compound & symmetry & system & experiment & method & volume [Å³ per atom] \\
\hline
CsUNbO6 & P21/c & - & volume = 18.50 Å³/atom (diffraction) & r²SCAN+U & 19 \\
Ta$_{7}$Ru$_{6}$B$_{8}$ & P6/m, hexagonal & - & - & DFT (r2SCAN) & 12 \\
Mo$_{2}$BC & Cmcm, orthorhombic & spin polarisation off & - & DFT (r2SCAN) & 10 \\
CeCu3Os4O12 & Im-3 & - & - & r²SCAN+U & 11 \\
KBC$_{4}$N$_{4}$ & I4$_{1}$/a, tetragonal & - & - & DFT (r2SCAN) & 17 \\
KAuS$_{2}$ & P4/mbm, tetragonal & - & - & DFT (PBEsol) & 24 \\
EuS3 & Aea2 & - & - & r²SCAN+rVV10 & 23 \\
SmSbO$_{4}$ & P2/c, monoclinic & - & - & DFT (r2SCAN) & 13 \\
LiFeH$_{2}$ & R$\bar{3}$m, rhombohedral & - & - & DFT (r2SCAN) & 8 \\
LiNiO2 & P21/c & - & - & DFT (r2SCAN) & 8 \\
LiFe$_{2}$TiO$_{6}$ & P1, triclinic & - & - & r²SCAN+U & 10 \\
KSc(SO$_{4}$)$_{2}$ & P$\bar{3}$m1, trigonal & - & - & hybrid DFT (HSE06) & 16 \\